Calculated properties

CaY2Ge (R-3m), no spin by r²SCAN -> mean atomic volume 35 A^3/atom
SrGa2O4 (Fd-3m) by HSE -> mean atomic volume 13 A^3/atom; vs lab value: SrGa2O4 (P21/c): volume = 14.42 Å³/atom (diffraction)
Zn2PdNb (Fm-3m, #225) by r²SCAN -> mean atomic volume 15 A^3/atom
SnAuSb (P6_3/mmc, #194) by GGA-PBEsol -> mean atomic volume 25 A^3/atom